Computed values

Calculations on trigonal PtPbSe$_{2}$ (space group P$\bar{3}$m1) with hybrid DFT (HSE06) yield a mean atomic volume of 26.0 Å3/atom.
With r²SCAN+U, we obtain for rhombohedral cesium lithium molybdate (space group R3) a mean atomic volume of 19.8 Å3/atom.
Calculations on hexagonal CdAgLa (space group P$\bar{6}$m2) with DFT (r2SCAN) yield a mean atomic volume of 25.5 Å3/atom.
Calculations on rhombohedral TiInS$_{2}$ (space group R$\bar{3}$m) with r²SCAN+rVV10 yield a mean atomic volume of 20.9 Å3/atom.
With DFT (r2SCAN), we obtain for tetragonal Ti$_{3}$ZrAs$_{2}$ (space group P4/mmm) a mean atomic volume of 16.9 Å3/atom.
With hybrid DFT (HSE06), we obtain for double perovskite MgSr$_{2}$TeO$_{6}$ (space group I4/m) a mean atomic volume of 12.4 Å3/atom.
In experiments on HfO2 (P21/c), the volume is 11.53 Å³/atom (diffraction). Calculations on monoclinic HfO2 (space group P21/c) with r²SCAN+rVV10 yield a mean atomic volume of 11.4 Å3/atom.
Calculations on tetragonal Nb$_{3}$BaO$_{7}$ (space group I$\bar{4}$m2) with DFT (r2SCAN) yield a mean atomic volume of 12.5 Å3/atom.
Calculations on Rb2TaNbO6 (space group Ima2) with DFT (r2SCAN) yield a mean atomic volume of 15.4 Å3/atom.
With DFT (r2SCAN), we obtain for Li2CuTaS4 (space group P-42m) a mean atomic volume of 25.2 Å3/atom.
Calculations on ZrZnGa2 (space group P4/mmm) with DFT-PBEsol yield a mean atomic volume of 16.2 Å3/atom.
With DFT (r2SCAN), we obtain for hexagonal Rh$_{6}$ScSiP$_{3}$ (space group P$\bar{6}$) a mean atomic volume of 14.0 Å3/atom.